Computed values

| Crystal | Space group | System | Method | Remark | Result | lab value |
|---|---|---|---|---|---|---|
| LiHfNO | P$\bar{6}$m2 | - | r2SCAN50 | - | theoretical band gap 5.83 eV | - |
| Mg2Cd2STe3 | Cm | at 1.5 GPa | PBEsol | without LO-TO splitting | top optical phonon 316 cm⁻¹ | - |
| 1T-VSe$_{2}$ | P$\bar{3}$m1 | - | LDA | - | density of states within about 0.4 eV of the Fermi level 0.731 states/eV per atom; spin polarisation near the Fermi level 10.59 %; largest spin moment on one atom 0.548 μB | - |
| BaMg$_{2}$AgIn | I4mm | - | HSE06 | - | theoretical band gap 0.00 eV | - |
| Si$_{2}$Sn | P4/nmm | - | PBEsol | - | density 4.112 g/cm³; mean distance to the nearest neighbour 2.498 Å; lattice constant a 4.187 Å; lattice constant c 8.059 Å; mean distance from the Si site to its first shell of neighbours 3.151 Å | - |
| ordered In$_{0.25}$Ga$_{0.75}$Te$_{0.75}$S$_{0.25}$ | P3m1 | (0001)-plane biaxial strain: +2%, cell clamped out of plane | MN15 | - | theoretical smallest direct gap 2.097 eV | - |
| NbRu$_{2}$Zn | Fm$\bar{3}$m | at 10 GPa | r2SCAN | - | density of states within about 0.2 eV of the Fermi level 0.782 states/eV per atom; mean Fermi velocity 3.811 10⁵ m/s | - |
| paraelectric BaAl$_{2}$O$_{4}$ | - | +5.4% shear, axes [1$\bar{1}$00] and [0001] | DD-PBE0 | - | theoretical band gap 7.42 eV | BaAl2O4 (P63): optical gap = 6.5 eV (roughly, at 10 K, by ultraviolet excitation spectroscopy, on a powder) |